Computed values

crystal, space group, method, remark, result, measured
Li2GeTeO6, R3, HSE06, -, calculated least direct gap 5.47 eV, "band gap = 4.65 eV (powder, diffuse reflectance)"
BaThO3, Pnma, HSE06, -, calculated least direct gap 5.56 eV, -
Ba2TeSe, R-3m, HSE06, -, calculated least direct gap 2.75 eV, -
NdPO4, C222, r²SCAN, 4f levels left out, calculated least direct gap 5.82 eV, -
Th2CeO6, I4/mmm, HSE06, -, calculated least direct gap 3.44 eV, -
Cu2Tl2GeS4, C2, HSE06+D3, -, calculated least direct gap 1.63 eV; density 6.68 g/cm³; energy above competing phases 31 meV/atom, -
MgNaH3, R-3, HSE06, -, calculated least direct gap 5.07 eV, -
Tl3ICl2, P4/mmm, HSE06, -, calculated least direct gap 2.48 eV, -
Tl5OBr3, I4/mcm, HSE06, -, calculated least direct gap 1.51 eV, -
SiB6S4, P-3m1, r²SCAN, -, calculated least direct gap 0.75 eV, -
PrGaO3, Imma, r²SCAN, 4f levels left out, calculated least direct gap 4.18 eV, -
ZrHfTe2O8, Pnc2, HSE06, -, calculated least direct gap 4.12 eV, -
TlBO3, C2/c, HSE06, -, calculated least direct gap 2.65 eV, -
VBiBaO6, P3, r2SCAN+U, -, calculated least direct gap 1.51 eV, -
ZnBaCl4, Pbcn, r2SCAN+rVV10, -, calculated least direct gap 5.37 eV, -
LaNaSiSe4, Ama2, HSE06, -, calculated least direct gap 2.79 eV, -
BaLuScTe4, Pnma, HSE06, -, calculated least direct gap 1.19 eV, -
W3La2O12, C2/c, r²SCAN, -, calculated least direct gap 4.36 eV, -
O'3-MnNaO2, -, r2SCAN+U, -, calculated least direct gap 2.24 eV, -
In2Sr3O5Br2, I4/mmm, HSE06, -, calculated least direct gap 4.22 eV, -
ZrInF7, P21, HSE06, -, calculated least direct gap 7.44 eV, -
Sc2O2Se, P63/mmc, HSE06, -, calculated least direct gap 2.82 eV, -
ZrSiO4, I41/amd, r²SCAN, -, calculated least direct gap 5.45 eV, -
SnZnS3, Cmc21, HSE06, -, calculated least direct gap 1.05 eV, -
La3AsS3, C2, r2SCAN+rVV10, -, calculated least direct gap 1.01 eV, -
B2SeS2, I41md, HSE06, -, calculated least direct gap 3.00 eV, -
Re3In2Se6, C2/c, HSE06, -, calculated least direct gap 1.54 eV, -
Ga5Y3O12 garnet, -, HSE06, -, calculated least direct gap 5.35 eV, "band gap = 6.6 eV (garnet, 298 K)"
Cs2SnO2, P21/c, HSE06, -, calculated least direct gap 2.81 eV, -
ReLiO2F4, P-421m, HSE06, -, calculated least direct gap 4.98 eV; calculated band gap with spin-orbit coupling 4.85 eV, -
Y2O2ICl, P4mm, r2SCAN+rVV10, -, calculated least direct gap 4.22 eV, -
AlCaB3O7, Cmme, r²SCAN, -, calculated least direct gap 5.94 eV, -